Calculated properties

Task: estimate the HSE06 result for InPbCsCl6 (P312).
Answer: volume 37.7 Å3/atom

Q: What does PET-MAD-S 1.6 (machine-learned potential) give for Zn4RhIrSr2 (Amm2)?
A: The volume is 21.1 Å3/atom.

Task: estimate the PBEsol result for ordered Sn0.2Ge0.4Si0.4 (Imm2) (uniaxial [100] strain of +4.5%).
Answer: volume 24.2 Å3/atom

Q: What does GFN1-xTB (tight binding) give for AlGa3N4 (Amm2)?
A: The volume is 13.4 Å3/atom.

Task: estimate the EAM (force field) result for Au8Ag (I4/mmm).
Answer: volume 17.2 Å3/atom

Task: estimate the r2SCAN result for Zn2Cs2SbP (P-6m2) (50% unlike-species pairs, P-6m2 ordering).
Answer: volume 32.4 Å3/atom

Q: What does PET-MAD-S 1.6 (machine-learned potential) give for ZrSnS2Se2 (Cm) (+3% biaxial strain in the (010) plane)?
A: The volume is 26.6 Å3/atom.

Q: What does LDA give for L12 AuCu3?
A: The volume is 12.4 Å3/atom.
Measurements on it find a volume of 13.08 Å³/atom (diffraction).

Task: estimate the r2SCAN result for CuPdTi2Hf2 (Cmmm).
Answer: volume 17.4 Å3/atom

Task: estimate the HSE06 result for SnBa2Te3 (C2/c) ((001) plane strained biaxially by +0.75%).
Answer: volume 41.1 Å3/atom

Q: What does PET-OMat-S (machine-learned potential) give for Al2GaBAs4 (Imm2)?
A: The volume is 21.2 Å3/atom.

Q: What does r2SCAN give for Al4Pd3CoSr2 (P-4m2) (remark: doubtful)?
A: The volume is 19.8 Å3/atom.